- orthorhombic CuGeO3 [Pmma], +1% biaxial strain in the (001) plane: PBEsol+SOC (remark: not the ground state) computed band gap 0.00 eV [measured: unstrained CuGeO3 (Pmma): optical gap 3.5 eV (roughly, at an unstated temperature, from the absorption edge)]
- Ir$_{2}$CoCuAl$_{4}$ [C222]: PET-OMat-S (machine-learned potential) mean atomic volume 13.5 A^3/atom
- Pb$_{2}$SnSSe$_{2}$ [P$\bar{3}$m1]: DFT (r2SCAN) computed band gap 0.28 eV
- Ba3SrTa2O9 [P-3m1]: r²SCAN+D3(BJ)-ATM computed direct gap E$_{g}$,dir 4.071 eV
- ScTaO$_{4}$ [C2/m]: BLYP m$_{h}$* (harmonic average over directions) 7.023 m₀
- As$_{4}$S$_{3}$O [P1], +1.5% biaxial strain parallel to (001): N12-SX computed direct gap E$_{g}$,dir 1.267 eV
- ferroelectric LiNbO$_{3}$, -2% biaxial strain parallel to (0001): PBEsol+DMFT largest paramagnetic-state d-shell local moment at long times 0.000 μ_B, largest unscreened (instantaneous) d-shell local moment 1.359 μ_B
- Be2CdSe2Te [Cmc21]: DFT (r2SCAN) ρ 5.207 g/cm3, mean NN distance 2.354 angstrom, cell length a 12.16 angstrom, b 6.820 angstrom, cell parameter along the c axis 6.397 angstrom, ⟨d$_{NN}$⟩ (Be site, 4-fold coordination) 2.309 angstrom
- PtGe$_{2}$ [Pnnm]: DFT (LDA) average DOS within approximately ±0.2 eV of the Fermi level 0.381 states/eV per atom
- KNaN$_{2}$Cl [C2/m]: HSE12s mean atomic volume 20.5 A^3/atom
- Ag$_{4}$Co [I4/m]: DFT (PBEsol) (remark: without LO-TO splitting) top zone-centre optical mode 209 cm⁻¹
- WPtRu [P4/nmm]: LAK (remark: doubtful: it includes the strain energy of another functional's geometry) E$_{form}$ -0.04 eV per atom
- CaZnOSe [P6$_{3}$mc]: PBEsol+D3 (remark: without LO-TO splitting) top zone-centre optical mode 613 cm⁻¹
- ordered CdS$_{0.8}$Se$_{0.2}$ [I$\bar{4}$]: Stillinger-Weber (force field) (remark: without LO-TO splitting) top zone-centre optical mode 376 cm⁻¹
- TaWMo$_{2}$N$_{4}$ [Amm2]: PET-OMat-S (machine-learned potential) (remark: without LO-TO splitting) top zone-centre optical mode 625 cm⁻¹
- K2RbBr3 [P-3m1], constrained to the RbK2I3 lattice: evGW@r²SCAN computed band gap 7.64 eV
- KAgSbCl$_{6}$ [C2]: DFT (PBEsol) E$_{form}$ -0.98 eV per atom
- ZrPt$_{2}$Ni [P4/mmm]: SevenNet-l3i5 (machine-learned potential) minimum optical phonon frequency ω$_{min}$ at the Γ point (imaginary modes negative) 86.84 cm⁻¹
- BaLu3 [P4/mmm]: LAK average DOS within approximately ±0.2 eV of the Fermi level 1.639 states/eV per atom, average Fermi velocity 2.204 10⁵ m/s
- Sc2C [Fd-3m]: DFT (PBEsol) average DOS within approximately ±0.4 eV of the Fermi level 0.796 states/eV per atom
- InGa$_{5}$NP$_{4}$As [R3]: GFN1-xTB (tight binding) single-crystal elastic constant C44 29.91 GPa, highest phonon frequency at q = 0 for the cell used in the calculation 376.0 cm⁻¹, excess enthalpy over a mechanical mixture of R3 In$_{6}$NP$_{4}$As and R3 Ga$_{6}$NP$_{4}$As -83.94 meV atom⁻¹, polycrystalline Poisson's ratio ν (Hill average) 0.280, Vickers hardness H$_{V}$ from an empirical formula 5.478 GPa, aggregate compressional wave velocity V$_{P}$ 5.206 km/s
- ilmenite-type CaSnO$_{3}$: CAM-B3LYP mean atomic volume 13.4 A^3/atom [measured: volume 13.29 Å³/atom (diffraction)]
- Ba$_{2}$CN$_{2}$Cl$_{2}$ [C2/m]: SG4 E$_{form}$ -1.57 eV per atom
- BaBiAsO6 [P312], on the lattice of SrBiAsO6: DFT (LDA) minimum optical phonon frequency ω$_{min}$ at the Γ point (imaginary modes negative) 59.92 cm⁻¹, average electronic part of the relative permittivity 4.288, long-wavelength refractive index n$_{∞}$ averaged over polarisation directions 2.071, refractive index difference n$_{e}$ − n$_{o}$ -0.290